DFT results

We ran PBE on PtCu3 in Pm-3m (remark: without LO-TO splitting) and found that its highest zone-center phonon frequency is 222 cm-1.
We ran PBEsol on TlNa2 in P6/mmm, no. 191 and found that its bulk modulus is 16 GPa.
We ran LDA on La2CrNiO6 in Fm-3m, no. 225 and found that its net magnetic moment is 0.40 μB/atom.
When FePtNi2 in Pmmm (-2.4% biaxial strain in the (001) plane) is calculated with EAM (force field), the energy relative to the unstrained cell is 13.16 meV/atom and the mean in-plane stress, positive in tension is -7.611 GPa.
We ran PBEsol on Hf3CoRu2B3 in Amm2, no. 38 (-1% biaxial strain in the (100) plane) and found that its density of states within about 0.2 eV of the Fermi level is 0.295 states/eV per atom, its energy relative to the unstrained cell is 3.839 meV/atom and its mean in-plane stress, positive in tension is -4.640 GPa.
We ran r2SCAN+D3(BJ) on Cd2ZnCl6 in P-3m1, no. 164 and found that its mean electron effective mass is 0.38 m_e.
When LaNaTa2O7 in I-4m2, no. 119 is calculated with r2SCAN, the theoretical band gap is 2.83 eV.
We ran PBE0 on Pb2ZrGeO6 in Pmm2, no. 25 and found that its theoretical smallest direct gap is 4.134 eV.
When Ba2CdOsO6 in Fm-3m, no. 225 (at 3 GPa) is calculated with PBEsol, the net magnetic moment is 0.20 μB/atom.
When Al4As3P in P3m1, no. 156 is calculated with PBEsol, the bulk modulus is 76 GPa.
Measurements on LaPb3 (Pm-3m) find a volume of 30.16 Å³/atom (diffraction). When L12 LaPb3 in Pm-3m is calculated with MACE-MPA-0 (machine-learned potential), the volume is 30.5 Å³/atom.
When ScAuSTe in Pmm2, no. 25 is calculated with PBEsol (remark: doubtful: the gap is so narrow that the bands may be crossed or inverted), the theoretical smallest direct gap is 0.085 eV.
When Ti2Pt2GeSi in Pmn21 is calculated with PBEsol, the formation energy is -0.96 eV/atom.
When Hf6ZrTaN8 in Fmm2 (+2% biaxial strain in the (100) plane) is calculated with PBEsol, the density of states within about 0.4 eV of the Fermi level is 0.288 states/eV per atom, the energy relative to the unstrained cell is 16.86 meV/atom and the mean in-plane stress, positive in tension is 11.75 GPa.
We ran PBE+D3(BJ) on Nb2Se3Te in P3m1, no. 156 (P3m1 order with 20% unlike pairs) and found that its volume is 21.5 Å³/atom.
When Hg2SeTe in R3m is calculated with Stillinger-Weber (force field), the volume is 30.8 Å³/atom.
We ran r2SCAN on Mg6S4SeTe in P3m1 (remark: doubtful: it includes the strain energy of another functional's geometry) and found that its formation energy is -1.49 eV/atom.
Experimentally, unstrained AlN (P63mc) has a volume of 10.43 Å³/atom (diffraction). We ran r2SCAN+D3(BJ) on AlN (-0.5% biaxial strain in the (0001) plane) and found that its volume is 10.3 Å³/atom.
When Cd3GaC in Pm-3m, no. 221 is calculated with PBEsol, the formation energy is 0.78 eV/atom.
We ran MACE-MPA-0 (machine-learned potential) on Sn2Si3Ge5 in I-4m2, no. 119 and found that its bulk modulus is 64 GPa.
We ran PET-OMat-S (machine-learned potential) on Ti2Ni2AlSb in R3m, no. 160 (+0.8% biaxial strain in the (0001) plane) and found that its volume is 16.7 Å³/atom.
When GdLaPd4 in F-43m, no. 216 is calculated with r2SCAN, the net magnetic moment is 1.19 μB/atom.
When Al2PAs in Pmn21, no. 31 (+1.6% biaxial strain in the (001) plane) is calculated with PBEsol, the theoretical band gap is 1.49 eV.
Measurements on Li2AgSn (F-43m) find a volume of 17.58 Å³/atom (diffraction). We ran PBEsol on Li2AgSn in F-43m, no. 216 and found that its volume is 17.0 Å³/atom.
When Ni3Cu7Sn3 in P63, no. 173 is calculated with PBE, the largest spin moment on one atom is 0.000 μB.
We ran CHGNet 0.3.0 (machine-learned potential) on Au4In3Sn in Pmm2, no. 25 (-3.6% uniaxial strain along [001], other dimensions held) (remark: doubtful: it relaxed to a cell whose proportions differ from the given one's by over 8%) and found that its energy relative to the unstrained cell is 6.953 meV/atom and its uniaxial stress, positive in tension is -2.991 GPa.
We ran PBEsol on Zn2SiO4 in I-42d (-2% biaxial strain in the (001) plane) and found that its energy relative to the unstrained cell is 2.869 meV/atom and its mean in-plane stress, positive in tension is -1.952 GPa.
We ran WC on Hf2ZrC3 in I4/mmm, no. 139 and found that its volume is 12.5 Å³/atom.
When CuWMoAl in F-43m, no. 216 is calculated with PBE (remark: without LO-TO splitting), the highest zone-center phonon frequency is 283 cm-1.
We ran PBE on Ba2TiSnO6 in Pmm2, no. 25 (+1.6% uniaxial strain along [001]) and found that its energy relative to the unstrained cell is 1.370 meV/atom and its uniaxial stress, positive in tension is 2.033 GPa.
When CSi3 in P3m1 (-0.5% uniaxial strain along [0001]) is calculated with Tersoff (force field), the energy relative to the unstrained cell is 0.325 meV/atom and the uniaxial stress, positive in tension is -1.433 GPa.
Measurements on ZrSiO4 (I41/amd) find a volume of 10.90 Å³/atom (diffraction). When ZrSiO4 in Fmmm is calculated with SevenNet-0 (machine-learned potential), the volume is 24.6 Å³/atom.